AlOCl in Pmmn, No. 59 by optB86b-vdW -> formation energy -2.57 eV per atom [expt.: formation enthalpy = -794.8 kJ/mol (powder, 298 K, solution calorimetry)]
ZrNb2B6 in P6/mmm by DFT (r2SCAN) -> formation energy -0.85 eV per atom
ZrRa3O5 in P4/mmm, No. 123 by DFT (r2SCAN) -> formation energy -3.10 eV per atom
Cu2ScSi2 in I4/mmm, No. 139 by BEEF-vdW -> formation energy -0.45 eV per atom
LuSc4N5 in R-3m by DFT (r2SCAN) -> formation energy -2.14 eV per atom
Bi3La2Ba2 in I2_13, No. 199 by DFT (PBE) -> formation energy -0.94 eV per atom
CsAlSi in P4/nmm by DFT (PBE) -> formation energy -0.07 eV per atom
Cs2Sn2O3 in Pmn21 by r²SCAN+rVV10 -> formation energy -1.61 eV per atom
Ti4Rh2Ga16H in I4mm, no spin by DFT (r2SCAN) -> formation energy -0.34 eV per atom
Ru5V2TiGe2 in R3m, No. 160 by DFT (r2SCAN) -> formation energy -0.51 eV per atom
Sc5AuNa6O12 in P-1, No. 2 by DFT (r2SCAN) -> formation energy -2.68 eV per atom
SnSiS3 in Pna21 by r²SCAN+rVV10 -> formation energy -0.62 eV per atom